cadmium manganese oxide (CdMnO2) (No. 12); BLYP; highest spin moment of any atom 4.434 Bohr magnetons
Co2ZrO4 (P41); DFT-r2SCAN; highest spin moment of any atom 2.640 Bohr magnetons
BaMnSb2 (I4/mmm), +0.75% uniaxial strain along [110]; DFT-PBE; highest spin moment of any atom 3.776 Bohr magnetons; E_strain 0.402 meV atom⁻¹; uniaxial tensile stress (negative in compression) 0.518 GPa; vs measured: BaMnSb2 (I4/mmm): ordered moment = 3.95 μB (for Mn, at 4 K, by neutron diffraction, on a single crystal)
manganese tin tantalum oxide (MnSnTa2O8) (No. 12), AFM, alternating (001) planes; LDA+U; highest spin moment of any atom 4.469 Bohr magnetons
PbTi2HfO6 (R32); DFT-HSE06; highest spin moment of any atom 0.637 Bohr magnetons
rubidium copper vanadium fluoride (Rb4CuVF8) (No. 123); PBE+U; highest spin moment of any atom 2.590 Bohr magnetons
rubidium iron bromide (RbFeBr4) (No. 123); DFT-PBEsol (remark: doubtful); highest spin moment of any atom 3.502 Bohr magnetons
sodium scandium iron oxide (NaSc2FeO6) (No. 148), at the lattice parameters of NaLa2FeO6; PBE0; highest spin moment of any atom 2.740 Bohr magnetons
manganese phosphorus trisulfide (No. 12), -1.5% biaxial strain parallel to (001); rev-vdW-DF2; highest spin moment of any atom 4.128 Bohr magnetons; E_strain 4.024 meV atom⁻¹; mean in-plane stress (negative in compression) -2.092 GPa; vs measured: unstrained MnPS3 (monoclinic layered, antiferromagnetic, C2/m): ordered moment = 4.43 μB (for Mn, neutron powder diffraction)
sodium calcium vanadium fluoride (NaCaVF6) (No. 163); PBE+U; highest spin moment of any atom 1.890 Bohr magnetons
Mn8AgO13 (R-3); DFT-r2SCAN; highest spin moment of any atom 3.870 Bohr magnetons
rhombohedral BiFeO3 (R3c), at 10 GPa; DFT-PBE; highest spin moment of any atom 3.599 Bohr magnetons; vs measured: BiFeO3 (R3c): ordered moment = 3.9 μB (for Fe, give or take 0.2, including the spin that spreads onto neighbouring oxygen, at 5 K, by inelastic neutron scattering, on a single crystal)